Calculated properties

* ordered In0.25Ga0.25Al0.5Sb in P-4m2, no. 115: DFT-LDA mean electron effective mass 0.11 m_e
* Sc2InN3 in P-3m1: DFT-LDA formation energy -1.58 eV/atom
* platinum nickel palladium silicide (PtNi3Pd2Si2) in Pm, no. 6: GGA-PBE density 10.26 g/cm³, mean distance to the nearest neighbour 2.370 Å, lattice constant a 5.350 Å, lattice constant b 3.768 Å, lattice constant c 5.451 Å, β of the conventional cell 109.5 °
* TiO2(B), +0.75% (100) biaxial strain: GGA-PBE calculated smallest direct gap 2.931 eV; vs lab value: unstrained TiO2 (anatase, I41/amd): smallest direct gap = 3.98 eV (experiment quoted from earlier work)
* MnGa4 in Im-3m, +2.4% biaxial strain in the (001) plane: GGA-PBEsol density of states within about 0.4 eV of the Fermi level 0.373 states/eV per atom, largest spin moment on one atom 1.151 μB, mean in-plane stress, positive in tension 4.425 GPa; vs lab value: MnGa4 (Im-3m): ordered moment = 0.8 μB (for Mn, at 1.5 K, by neutron powder diffraction, on a polycrystal)
* ordered Ga0.5Al0.5N in P3m1, no. 156: GW (G0W0@PBE) calculated band gap 4.30 eV
* Si3Ge5 in Cm: PET-OMAD-S (machine-learned potential) volume 21.6 Å³/atom
* cubic perovskite KPbBr3: r²SCAN mean electron effective mass 0.22 m_e
* PbBr2, sheet: r²SCAN electron affinity 4.09 eV
* RuW2NbO8 in Cmmm: r²SCAN (remark: doubtful) density of states within about 0.4 eV of the Fermi level 0.308 states/eV per atom
* cesium lead bromide (CsPb2Br5) in I4/mcm, no. 140: DFT-LDA lattice constant a 8.268 Å, lattice constant c 14.54 Å, density 6.325 g/cm³, mean distance to the nearest neighbour 3.026 Å; vs lab value: a = 8.476, c = 15.197 Å (powder XRD)
* Nb in Im-3m: optB86b-vdW density of states within about 0.2 eV of the Fermi level 1.533 states/eV per atom, mean Fermi velocity 5.541 10⁵ m/s
* MoTaS3Se in P-6m2, no. 187, lattice parameters set to MoReS3Se values: SCAN (remark: doubtful) spin polarisation near the Fermi level -9.99 %
* ordered Ta0.4Nb0.6C in Amm2, no. 38: PET-OMAD-S (machine-learned potential) (remark: without LO-TO splitting) highest zone-center phonon frequency 555 cm-1
* AuAg2I3 in Cmcm: GGA-PBEsol formation energy -0.23 eV/atom
* MoRu in P-6m2, at 2.5 GPa: GGA-PBEsol volume 14.2 Å³/atom
* ordered In0.5Ga0.5N in P3m1, no. 156: PET-OMat-S (machine-learned potential) formation energy -0.17 eV/atom
* Pd-Pt-Cu compound PdPtCu6 in Fm-3m, no. 225: RPBE density of states at the Fermi level 0.413 states/eV per atom
* ideal β-cristobalite SiO2, -1% (111) biaxial strain: Tersoff (force field) (remark: without LO-TO splitting) highest zone-center phonon frequency 1259 cm-1; vs lab value: unstrained SiO2 (rutile (stishovite), P42/mnm): highest zone-centre phonon = 967 cm⁻¹ (Raman scattering)
* ordered Zn0.25Cd0.75Se in P-43m, no. 215: AM05 hole mass (harmonic mean over directions) 0.159 m_e, shear modulus (Hill average) 17.29 GPa, Young's modulus (Hill average) 47.22 GPa, elastic constant C11 71.67 GPa, elastic constant C12 51.87 GPa
* rubidium nickel manganese fluoride (Rb2Ni3MnF12) in R-3m, no. 166: PBE+U volume 15.4 Å³/atom
* ordered Al1.5Ga0.5O3 in Cm, no. 8, +3% (010) biaxial strain: PET-OMAD-S (machine-learned potential) lowest optical phonon at the zone centre (negative if imaginary) 148.5 cm⁻¹
* Ni-Ag-Sn compound NiAgSn8 in C222, no. 21: SevenNet-l3i5 (machine-learned potential) lowest optical phonon at the zone centre (negative if imaginary) 25.38 cm⁻¹
* lithium hydride (LiH) in P63/mmc, no. 194: PET-OMAD-S (machine-learned potential) volume 9.0 Å³/atom; vs lab value: LiH (Fm-3m): volume = 8.45 Å³/atom (diffraction)
* monoclinic BaBiO3 in C2/m, no. 12, -2.4% (010) biaxial strain: r²SCAN energy relative to the unstrained cell 14.77 meV/atom, mean in-plane stress, positive in tension -5.913 GPa
* aluminum hafnium zirconium carbide (Al4HfZrC5) in R3m, no. 160, at 1.5 gigapascals: DFT-LDA change in volume -0.721 %
* Y2ZrSiO7 in Cm, no. 8: MACE-MPA-0 (machine-learned potential) (remark: without LO-TO splitting) highest zone-center phonon frequency 891 cm-1
* ordered Hf0.4Zr0.6N in R-3m, no. 166: GGA-PBE density of states within about 0.2 eV of the Fermi level 0.326 states/eV per atom, shear modulus (Hill average) 152.9 GPa, Young's modulus (Hill average) 382.1 GPa, elastic constant C11 449.1 GPa, elastic constant C12 140.6 GPa, elastic constant C13 173.2 GPa
* ZrTi2NbO8 in P-1: GGA-PBE largest spin moment on one atom 0.255 μB
* niobium nitride (NbN) in I41md, no. 109: PET-MAD-S 1.6 (machine-learned potential) elastic constant C44 194.8 GPa
* ordered Hf0.25Zr0.25Ti0.5Si2 in Cm, no. 8: GGA-PBE density of states within about 0.4 eV of the Fermi level 0.279 states/eV per atom
* iridium silicide (Ir2Si) in P63/mmc, no. 194, at 10 gigapascals: r²SCAN change in volume -3.023 %